Calculated properties

Within DFT-PBE, Ni2Pt (I4/mmm) (uniaxial [110] strain of +1.6%) is found to have an average lateral strain of -0.607 %.
Within PBE+D3(BJ), WP2 (I4/mmm) (on the lattice of WAs2) is found to have an electronic DOS in a window of about ±0.2 eV centered on the Fermi energy of 0.684 states/eV per atom and an average electron speed at the Fermi level of 5.058 10⁵ m/s.
Within revPBE, AgLiGeO3 (Pmm2) (uniaxial [001] strain of +1%) is found to have a calculated lowest direct band-gap energy E_dir of 1.167 eV.
Ta8Nb2Ge5 (C2/m) was studied in DFT-PBEsol, where its crystallographic density Dx equals 12.47 g/cm^3, its mean nearest-neighbour (NN) spacing equals 2.625 Å, its lattice parameter along the a axis equals 20.52 Å, its cell parameter along the b axis equals 3.297 Å, its c-axis lattice parameter equals 8.023 Å and its β (conventional cell) equals 101.5 degrees.
Within PET-OMat-S (machine-learned potential), SnZrS2Se2 (C2) (ε = +3% along [010], all other strain components zero) is found to have a ΔE vs. the undeformed cell of 1.980 meV per atom and a σ (uniaxial, tension positive) of 0.643 GPa.
CoFe3V5Sb4 (R3m) was studied in DFT-PBE, where its volume per atom equals 16 A^3/atom.
ZnHgS2 (P4/mmm) was studied in PET-MAD-S 1.6 (machine-learned potential) (remark: without LO-TO splitting), where its highest phonon wavenumber at q = 0 (without LO–TO splitting) equals 302 cm⁻¹.
Within SevenNet-l3i5 (machine-learned potential), Ni2GeSi (Pmn2_1) (remark: without LO-TO splitting) is found to have a highest phonon wavenumber at q = 0 (without LO–TO splitting) of 350 cm⁻¹.
ZrHfSi2 (Pmc2_1) (applied [001]–[010] shear of +3.6%) was studied in DFT-PBE, where its mean nearest-neighbour (NN) spacing equals 2.593 Å, its shortest Zr–neighbor distance in the first coordination shell equals 2.707 Å and its longest Zr–X distance (X = first-shell neighbor) equals 2.963 Å.
Within DFT-PBEsol, ZnMgTe2 (P3m1) (+1.6% (0001) biaxial strain) is found to have a lowest zone-center optical phonon frequency (negative if imaginary) of 33.62 cm⁻¹.
Pb2HfZrO6 (P4mm) (+1.6% biaxial strain in the (110) plane, other dimensions held) was studied in DFT-PBEsol, where its calculated bandgap equals 2.1 eV.
Within DFT-PBEsol, VTaCu6Se8 (P-4m2) is found to have a CBM effective mass of 1.30 m_0.
Ni2OSe (R-3m) was studied in PET-OMat-S (machine-learned potential), where its stiffness matrix element C44 equals 61.75 GPa.
Within HSE06+D3(BJ), SnMgO2 (P4mm) (under an applied pressure of 2 GPa) is found to have a calculated bandgap of 1.9 eV.
Within SevenNet-0+D3(BJ) (machine-learned potential), Al2GaPAs2 (P3m1) is found to have a volume per atom of 22 A^3/atom.
K2Hg3Ge2Se8 (C2) was studied in PBE+D3(BJ), where its volume per atom equals 29 A^3/atom. In experiments on K2Hg3Ge2Se8 (Aea2), the volume is 28.50 Å³/atom (diffraction).